{"formula": "kyawthuite (BiSbO4)", "sg": "C2/c", "case": "interstitial Cl", "xc": "r2SCAN, against HSE06's band edges", "depth of the donor charge transition level from the CBM [eV]": 1.81, "acceptor ionization energy [eV]": 2.48, "ionization energy of the deepest defect level, measured from the nearer band edge [eV]": 1.81}
{"formula": "BaY2CuO5", "sg": "Pnma", "case": "(011) surface, on: cation", "xc": "DFT (r2SCAN)", "remark": "with the H2O split", "H2O adsorption energy (ΔE_ads) at a cationic metal or metalloid center [eV]": -2.13, "CO adsorption energy minus H2O adsorption energy on a metal/metalloid cation [eV]": 1.26}
{"formula": "K2Si7As6", "sg": "C2/m", "xc": "r2SCAN+rVV10", "computed E_g [eV]": 0.86}
{"formula": "W2Y4CaO12", "sg": "C2/m, monoclinic", "xc": "G0W0 with spin-orbit coupling", "computed E_g [eV]": 3.31}
{"formula": "Mn8Ru6Si4Bi5", "sg": "Cmmm, orthorhombic", "xc": "DFT (r2SCAN)", "largest local moment [μ_B]": 3.82, "μ_0M_s [T]": 0.00, "magnitude of the spin polarization at the Fermi level [%]": 0.00, "energy advantage of parallel spin alignment over the best alternative arrangement [meV per magnetic atom]": -18}
{"formula": "RhCoAs", "sg": "Pnma, orthorhombic", "xc": "DFT (r2SCAN)", "shear modulus G [GPa]": 63, "Young modulus [GPa]": 172}
{"formula": "Al2CuLiO4", "sg": "P-3m1, trigonal", "xc": "DFT (r2SCAN)", "shear modulus G [GPa]": 96, "Young modulus [GPa]": 242}
{"formula": "Nb4SnSrO12", "sg": "P-1, triclinic", "xc": "hybrid DFT (HSE06)", "computed smallest direct gap [eV]": 2.95, "computed fundamental gap including spin–orbit effects [eV]": 2.90}
{"formula": "Sn10Sr7As12", "sg": "C2/m, monoclinic", "xc": "r2SCAN+rVV10", "magnetic moment per atom [μB per atom]": 0.00}
{"formula": "KNaLa2AgB3O9", "sg": "Ima2, orthorhombic", "xc": "r2SCANh", "ΔE_f [eV atom⁻¹]": -2.72}
{"formula": "Ca3SbN", "sg": "P63/mmc", "xc": "DFT (r2SCAN)", "shear modulus G [GPa]": 45, "Young modulus [GPa]": 108}
{"formula": "ilmenite-type BiNaO3", "xc": "r2SCAN+rVV10", "density [g/cc]": 6.62, "E_hull (compound itself excluded from the hull) [meV atom⁻¹]": -10, "E_coh [eV atom⁻¹]": 3.75, "measured": "density = 6.5 g/cm³ (given as relative density)"}
{"formula": "Zn7GeS8H8Cl8(110)", "sg": "P1, triclinic", "xc": "DFT (r2SCAN)", "specific surface energy [J m⁻²]": 0.22}
{"formula": "orthorhombic inverse perovskite Ca3SiO(100)", "sg": "Pnma, orthorhombic", "xc": "DFT (r2SCAN)", "specific surface energy [J m⁻²]": 0.84}
{"formula": "CaCdBe(SO4)F4", "sg": "Pmma", "xc": "DFT (r2SCAN)", "volume per atom [Å3/atom]": 13.1}
{"formula": "LiSi2BO6", "sg": "C2, monoclinic", "xc": "DFT (r2SCAN)", "computed E_g [eV]": 6.63}
{"formula": "AlHg2AgTe4", "sg": "I-42m, tetragonal", "xc": "DFT (r2SCAN)", "ΔE_f [eV atom⁻¹]": -0.32}
{"formula": "Ge9Te2", "sg": "P-4m2, tetragonal", "xc": "r2SCAN+rVV10", "shear modulus G [GPa]": 26, "Young modulus [GPa]": 66}
{"formula": "Sc2O2Te", "sg": "P21/m, monoclinic", "xc": "DD-r2SCANH with spin-orbit coupling", "computed E_g [eV]": 1.97}
{"formula": "Ba9Na13K5O18", "sg": "P31m, trigonal", "xc": "r2SCAN+rVV10", "magnetic moment per atom [μB per atom]": 0.00}
{"formula": "Ba5Sb3", "sg": "P63/mcm, hexagonal", "xc": "hybrid DFT (HSE06)", "computed smallest direct gap [eV]": 0.54}
{"formula": "Cu2S3", "sg": "P-3m1", "xc": "DFT (r2SCAN)", "density [g/cc]": 4.54, "E_hull (compound itself excluded from the hull) [meV atom⁻¹]": 122, "E_coh [eV atom⁻¹]": 3.44, "Fermi-level density of states [per eV per atom]": 0.51}
{"formula": "Ga2O3", "sg": "R-3m, rhombohedral", "xc": "DD-r2SCANH with spin-orbit coupling", "energy by which the lowest direct gap exceeds the band gap with the DD-r2SCANH functional [eV]": 0.00}
{"formula": "AlSr3O4F", "sg": "Pnma, orthorhombic", "xc": "r2SCAN+rVV10", "volume per atom [Å3/atom]": 14.4}
{"formula": "Sc2GeO5", "sg": "Pnnm, orthorhombic", "case": "elements: metals", "xc": "hybrid DFT (HSE06)", "formation energy E_f of the most favorable swap defect between two different elements [eV]": 1.40}
{"formula": "Ir8Sr3NaKSi8", "sg": "I4mm, tetragonal", "xc": "r2SCAN+rVV10", "volume per atom [Å3/atom]": 18.6}
{"formula": "CaTiF5", "sg": "C2/c", "case": "(010) surface", "xc": "r2SCAN+U+rVV10", "specific surface energy [J m⁻²]": 0.76}
{"formula": "ThCr2Si2-type Ru2BaAs2", "sg": "I4/mmm, tetragonal", "xc": "SCAN", "density [g/cc]": 7.66, "Fermi-level density of states [per eV per atom]": 0.33}
{"formula": "CaNi7Pt48Zn7Sn", "sg": "F-43m", "case": "(111) surface", "xc": "DFT (r2SCAN)", "remark": "on the Ni3Pt12Zn side of (111), O next to Ni and Pt, H to Pt", "DFT-r2SCAN energy of side-by-side H2O dissociation products [eV]": -0.41}
{"formula": "rock-salt ScSb", "sg": "Fm-3m, cubic", "xc": "DFT (r2SCAN)", "volume per atom [Å3/atom]": 25.4, "measured": "volume = 25.14 Å³/atom (diffraction)"}
{"formula": "W3TaB4(112)", "sg": "Imm2, orthorhombic", "xc": "DFT (r2SCAN)", "specific surface energy [J m⁻²]": 2.68}
{"formula": "Ag20Ge10OS20", "sg": "P-1, triclinic", "xc": "hybrid DFT (HSE06)", "computed fundamental gap including spin–orbit effects [eV]": 1.46, "density [g/cc]": 5.13, "E_hull (compound itself excluded from the hull) [meV atom⁻¹]": 12}